First-principles data

Q: What does LDA give for β-cobalt?
A: The electronic density of states near the Fermi level (within about 0.2 eV) is 1.190 states/eV per atom, the mean Fermi velocity ⟨v_F⟩ is 3.627 10⁵ m/s, the electron spin polarization in an energy window around E_F is -61.70 %, the maximum site-projected spin moment is 1.569 μ_B, the magnetocrystalline anisotropy energy (positive for an easy axis) is 0.000 meV atom⁻¹ and the magnetocrystalline anisotropy energy per unit volume (positive values favor an easy axis) is 0.000 MJ/m³.
Experiment gives it a magnetic anisotropy constant of -0.12 MJ/m³ (fcc). Experiment gives Co (cubic close-packed (fcc), nanocrystalline, Fm-3m) an ordered moment of 1.8 μB (film, 21.6 nm, for Co, 300 K, SQUID magnetometry).

Task: estimate the r²SCAN result for a neutral Sn-on-S antisite (site 3 of 3) in Zr2Sn2S3Se5 (space group P3m1) (36-atom cell) (remark: doubtful: the moment doesn't fit the electron count, so bands are partly filled on this k-mesh).
Answer: M_tot per cell 2.47 μ_B and maximum site-projected spin moment 0.740 μ_B

Q: What does PET-OMat-S+D3(BJ) (machine-learned potential) give for Ga3Al2N3As2 (space group C2)?
A: The G_VRH is 70.16 GPa, the Hill-averaged Young's modulus is 176.2 GPa, the highest Γ-point phonon frequency of the simulation cell is 619.1 cm-1, the mixing energy relative to Al5N3As2 and Ga5N3As2 in the C2 structure is -39.51 meV atom⁻¹, the Poisson's ratio (Hill) is 0.256 and the Vickers hardness H_V from an empirical formula is 10.59 GPa.

Q: What does LDA give for the (11-20) surface of YCu2As2 (space group P-3m1) (4.0 Å film)?
A: The E_vac − E_F is 4.48 eV.

Q: What does LDA give for ordered InP0.5As0.5 (space group P4/mmm)?
A: The electronic density of states near the Fermi level (within about 0.4 eV) is 0.550 states/eV per atom.

Task: estimate the GGA-PBEsol result for a neutral N vacancy in Li4ZnN2 (space group R-3m) (28-atom cell) (remark: doubtful).
Answer: M_tot per cell 0.145 μ_B and maximum site-projected spin moment 0.007 μ_B

Task: estimate the GGA-PBEsol result for a (001) film of ErTiGe (about 8 Å thick, with Gd for the outermost Er).
Answer: E_vac − E_F 2.63 eV

Q: What does HISS give for the (001) face of BiNiSe (space group P213) (d_slab = 9.2 Å)?
A: The E_vac − E_F is 4.64 eV.

Task: estimate the MACE-MPA-0 (machine-learned potential) result for the (11-20) face of In3NiPd (space group P-3m1) (d_slab = 6.7 Å).
Answer: surface energy σ 0.76 J m-2

Task: estimate the HSE result for the (100) face of beta-rubidium silanide (d_slab = 13.8 Å).
Answer: calculated minimum direct band gap 3.314 eV

Q: What does HSE give for AlScYN3 (space group Cm)?
A: The G_VRH is 111.7 GPa, the Hill-averaged Young's modulus is 274.2 GPa, the mixing energy relative to Sc2AlN3 and Y2AlN3 in the C2/m structure is 47.49 meV atom⁻¹, the Poisson's ratio (Hill) is 0.227, the longitudinal sound velocity v_l (polycrystalline) is 8.108 km/s and the aggregate shear-wave velocity V_S is 4.817 km/s.

Q: What does SCAN+rVV10 give for the (100) face of ZrSc2YSb2 (space group I4mm) (d_slab = 4.2 Å) (remark: doubtful: it includes the strain energy of another functional's geometry)?
A: The surface energy σ is 1.39 J m-2.

Task: estimate the r²SCAN result for Ni3CoTi8 (space group C2/m) (remark: doubtful: a missing or small moment may come from starting with too little spin, or none).
Answer: ΔH_f -0.27 eV per atom

Q: What does GGA-PBEsol give for the (100) face of Pd2TmSi2 (space group I4/mmm) (d_slab = 6.1 Å)?
A: The calculated electronic band gap is 0.00 eV.

Task: estimate the LDA result for Zr2CoNi (space group P21/m).
Answer: electronic density of states near the Fermi level (within about 0.2 eV) 0.845 states/eV per atom

Task: estimate the vdW-DF2 result for the (11-20) face of Pb4MgS2Se3 (space group R3m) (d_slab = 6.2 Å) (remark: doubtful: it includes the strain energy of another functional's geometry).
Answer: surface energy σ 0.53 J m-2

Task: estimate the r²SCAN result for a neutral Al-on-As antisite (Al_As) (site 3 of 5) in Al2Ga5As5Sb2 (space group P1) (pure-element reservoirs, 28-atom supercell) (remark: doubtful).
Answer: defect formation energy 3.06 eV

Q: What does HSE give for a Te-for-Br substitution (Te_Br) (next to 5 Cs and 1 Rb) in ordered Cs0.75Rb0.25Br (space group Cmmm) (1 out of 16) (remark: doubtful: two programs disagree under PBEsol)?
A: The maximum site-projected spin moment is 0.795 μ_B.

Q: What does rVV10 give for the (10-10) face of Y2Mg6Ca (space group P6/mmm) (d_slab = 15.6 Å) (remark: doubtful: it includes the strain energy of another functional's geometry)?
A: The surface energy σ is 0.94 J m-2.

Q: What does r2SCAN+D3(BJ)-ATM give for the (001) face of Sc3Te4 (space group C2/m) (d_slab = 18.8 Å)?
A: The E_vac − E_F is 4.61 eV.

Q: What does GGA-PBEsol give for the (11-20) face of SnVO2 (space group R-3m) (d_slab = 6.1 Å) (remark: doubtful: the cells may be in different spin or electronic states, so their differences needn't come from the stated change)?
A: The E_vac − E_F is 4.13 eV.

Q: What does PBEsol+D3 give for a 2D slab of ordered Sn0.5Ge0.5Sb2Te4 (space group Pm) (1 monolayer)?
A: The calculated minimum direct band gap is 0.380 eV.

Task: estimate the DSH result for cesium hydride (space group P-6m2).
Answer: calculated widest DOS gap near the Fermi level E_F 5.053 eV and calculated E_LUMO − E_HOMO 5.053 eV
When CsH (Fm-3m) is measured, the band gap is 4.4 eV (at zero pressure).

Task: estimate the OFR2 result for Ni6Ti4ScMg (space group I4/mmm) (remark: doubtful: it includes the strain energy of another functional's geometry).
Answer: ΔH_f -0.39 eV per atom